First-principles data

- calcite-type scandium borate (space group R-3c, rhombohedral): PBE volume 10 Å³ per atom; vs experimental value: volume 9.93 Å³/atom (diffraction)
- L21 SnMgNi2: PBE electronic density of states near the Fermi level (within about 0.2 eV) 0.490 states/eV per atom, mean Fermi speed 6.588 10⁵ m/s, modulus of rigidity (Hill average) 41.43 GPa, isotropic Young's modulus in the Voigt–Reuss–Hill (VRH) scheme 110.0 GPa, C11 131.6 GPa, C12 93.95 GPa
- cesium bismuthide (space group Fm-3m, cubic): PBE+D3(BJ) volume 50 Å³ per atom
- YSiGeNbO8 (space group I-4m2, tetragonal): revTPSS harmonic average of the effective mass of holes over crystal directions 3.063 m₀
- delafossite CoPdO2, -1.2% [11-20] uniaxial strain: PET-OMAD-S (machine-learned potential) E_strained − E_unstrained 1.181 meV/atom, axial stress under uniaxial loading (tensile positive) -3.132 GPa
- 18R-zinc sulfide (space group R3m, rhombohedral), +0.5% biaxial strain parallel to (0001): PET-MAD-S 1.6 (machine-learned potential) volume 20 Å³ per atom; vs experimental value: unstrained ZnS (16-layer polytype, P63mc): volume 19.78 Å³/atom (diffraction)
- InGaSeTe (space group Ima2), +2% biaxial strain in the (001) plane, other dimensions held: LDA theoretical band-gap energy 0.0 eV
- HfTlAlAs2 (space group P-4m2): PET-OMat-S (machine-learned potential) volume 28 Å³ per atom
- Bi4SSe3Te2, sheet: PBE theoretical min. direct gap 1.112 eV
- Cd3ZnO4 (space group P-43m, cubic), +0.5% biaxial strain parallel to (111): LDA volume 15 Å³ per atom
- W2CoTa (space group F-43m, cubic), +3% biaxial strain parallel to (001): PBEsol (remark: not the ground state) electronic density of states near the Fermi level (within about 0.2 eV) 0.795 states/eV per atom, mean Fermi speed 2.679 10⁵ m/s, electron spin polarization in an energy window around E_F 0.89 %, highest spin moment of any atom 1.251 Bohr magnetons, E_strained − E_unstrained 27.62 meV/atom, half-trace of the in-plane stress tensor (compression negative) 10.06 GPa
- W2TeO9 (space group Cmmm, orthorhombic), -2.4% [100] uniaxial strain: PBE (remark: doubtful) harmonic average of the effective mass of holes over crystal directions 1.730 m₀
- VNb4TaN6 (space group P4/mmm, tetragonal), at 10 GPa: PBEsol lattice parameter a 3.040 Å, unit-cell edge length c 12.90 Å, ρ 9.574 g/cm3, mean NN distance 2.106 Å, d_min(Nb–first shell) 2.088 Å, maximum first-shell bond length around niobium 2.246 Å
- calcium titanate (space group P4mm, tetragonal), lattice fixed to that of PbTiO3: PBE0 theoretical min. direct gap 5.120 eV; vs experimental value: unstrained CaTiO3 (orthorhombic perovskite, Pnma): smallest direct gap 3.5 eV (Gamma-Gamma, approximate)
- Si4Ge3Sn (space group Pm, monoclinic), -1% biaxial strain parallel to (001): PBEsol E_strained − E_unstrained 2.434 meV/atom, half-trace of the in-plane stress tensor (compression negative) -1.661 GPa
- Sn2GeSiO8 (space group Pmmm), +0.8% uniaxial strain along [100]: HSE06@PBE theoretical min. direct gap 2.651 eV